First-principles data

When Fe₄Ga₃Ge (space group #146) is calculated with MACE-MPA-0 (machine-learned potential) (remark: without LO-TO splitting), the highest-frequency Γ mode without LO–TO splitting is 267 cm⁻¹.
We ran MACE-MPA-0 (machine-learned potential) on PbSi₆CGe₆ (space group #160) and found that its C44 is 26.88 GPa, its Poisson's ratio (Voigt–Reuss–Hill average) is 0.306, its longitudinal wave velocity of the polycrystalline aggregate is 4.978 km/s, its transverse sound velocity vt of the polycrystalline aggregate is 2.631 km/s and its Debye temperature (elastic) is 315.7 K.
When PdPtSn₂S₆ (space group #8) is calculated with optB88-vdW, the electron band mass is 0.44 m₀.
We ran DFT (PBEsol) on PbHgSe₂ (space group #12) and found that its mean atomic volume is 25 Å³ per atom.
When Mg2AgAl (space group P63/mmc) is calculated with SevenNet-l3i5 (machine-learned potential) (remark: without LO-TO splitting), the highest-frequency Γ mode without LO–TO splitting is 275 cm⁻¹.
We ran DFT (r2SCAN) on Ti₆O (space group #162) (-2.4% biaxial strain in the (11-20) plane) and found that its N(E) within ~0.2 eV of EF is 0.698 states/eV per atom and its average in-plane stress (σxx + σyy)/2 (tensile > 0) is -6.500 GPa.
We ran v2-sregTM on VCo (space group #221) (+1.5% uniaxial strain along [111]) and found that its total magnetic moment per atom is 1.0 μ_B/atom.
We ran SevenNet-0 (machine-learned potential) on θ-Al₂Cu and found that its heat of formation is -0.2 eV atom⁻¹. When it is measured, the formation enthalpy is -9.75 kcal/mol (298 K).
We ran DFT (PBEsol) on platinum (space group #166) (+1% biaxial strain in the (0001) plane) and found that its mean atomic volume is 15 Å³ per atom. Experimentally, unstrained Pt (Fm-3m) has a volume of 15.09 Å³/atom (diffraction).
When PdPtLiZn (space group #139) is calculated with r2SCAN+SOC, the N(E) within ~0.2 eV of EF is 0.192 states/eV per atom.
We ran DFT (LDA) on ScCo₂Sn (space group #123) (P4/mmm order with 67% unlike pairs) (remark: doubtful) and found that its mean atomic volume is 14 Å³ per atom. Experiment gives ScCo2Sn (Fm-3m) a volume of 14.81 Å³/atom (diffraction).
We ran DFT (r2SCAN) on CuTl₅ (space group #123) and found that its D_calc is 11.41 g/cm3, its mean nearest-neighbour (NN) spacing is 3.142 Å, its a-axis length is 3.364 Å, its length of lattice vector c is 13.96 Å and its first-shell ⟨d⟩ at the Tl site is 3.388 Å.